Computed values

With GFN1-xTB (tight binding), we obtain for zincblende Si₀.₅Ge₀.₅ (space group F4̄3m, No. 216) an atomic volume of 23 Å^3/atom.
Calculations on Ni₂CoMn (space group Pmmm, No. 47) with MEAM (force field) (remark: not the ground state) yield an atomic volume of 11 Å^3/atom.
With PBE, we obtain for WMoNa₄O₈ (space group F4̄3m, No. 216) an atomic volume of 14 Å^3/atom.
With PBEsol, we obtain for Al₃PtCoRh (space group Immm, No. 71) an atomic volume of 13 Å^3/atom.
With MACE-MPA-0 (machine-learned potential), we obtain for ordered Hf₀.₂₅Ti₀.₇₅O₂ (space group P3m1, No. 156) an atomic volume of 26 Å^3/atom.
Experimentally, Sb2AsS2 (C2/m) has a volume of 24.04 Å³/atom (diffraction). With PBEsol, we obtain for Sb₂AsS₂ (space group C2/m, No. 12) an atomic volume of 23 Å^3/atom.
Calculations on Ti₂SrBaO₆ (space group R3m, No. 160) with rigid-ion Morse (force field) (remark: doubtful: this method may have relaxed the cell to another structure than the given one) yield an atomic volume of 12 Å^3/atom.
With PET-OMat-S (machine-learned potential), we obtain for ordered Al₀.₇₅Ga₀.₂₅Te (space group I422, No. 97) an atomic volume of 29 Å^3/atom.
Experiment gives K2TiF6 (P-3m1) a volume of 14.63 Å³/atom (diffraction). With SCAN, we obtain for K2TiF6 (space group P-3m1) an atomic volume of 14 Å^3/atom.
With AM05, we obtain for SnCSi₂₂ (space group Amm2, No. 38) an atomic volume of 20 Å^3/atom.
Calculations on Na₆B₂Se₅S (space group P1, No. 1) with r²SCAN yield an atomic volume of 23 Å^3/atom.
With SevenNet-l3i5 (machine-learned potential), we obtain for Ca₄CTeI₂ (space group C2/m, No. 12) an atomic volume of 30 Å^3/atom.
Calculations on ordered Hf₀.₅Zr₀.₅Se₂ (space group C2/m, No. 12) with optB88-vdW yield an atomic volume of 26 Å^3/atom.
Calculations on WTiO₄ (space group I4̄m2, No. 119) with PBEsol yield an atomic volume of 11 Å^3/atom.
Calculations on ZrHfSiGeO₈ (space group I4̄m2, No. 119) with PBEsol yield an atomic volume of 11 Å^3/atom.
As measured, InP (F-43m) has a volume of 25.27 Å³/atom (diffraction). With revTPSS, we obtain for zincblende InP (space group F4̄3m, No. 216) an atomic volume of 26 Å^3/atom.
When CdSb (Pbca) is measured, the volume is 28.46 Å³/atom (diffraction). With PBEsol, we obtain for CdSb (space group Pbca, No. 61) an atomic volume of 28 Å^3/atom.
With PBEsol, we obtain for Ni₄MoTi (space group C2/m, No. 12) an atomic volume of 12 Å^3/atom.
Calculations on AlScIn₂N₄ (space group P2/m, No. 10) with PET-OMat-S+D3(BJ) (machine-learned potential) yield an atomic volume of 11 Å^3/atom.
In experiments on Si3N4 (P63/m), the volume is 10.39 Å³/atom (200 K, diffraction). Calculations on β-Si3N4 (space group P63/m) with r²SCAN yield an atomic volume of 10 Å^3/atom.
Calculations on PdNa₂C₂ (space group P3̄m1, No. 164) with PET-OMat-S+D3(BJ) (machine-learned potential) yield an atomic volume of 18 Å^3/atom.
Calculations on GaIn₂AsSb₂ (space group Imm2, No. 44) with PBEsol yield an atomic volume of 24 Å^3/atom.
With r²SCAN, we obtain for InAl2AsSb2 (space group Cm) an atomic volume of 29 Å^3/atom.
In experiments on CdAl2Se4 (I-4), the volume is 25.20 Å³/atom (diffraction). Calculations on CdAl2Se4 (space group Fd-3m) with LDA yield an atomic volume of 22 Å^3/atom.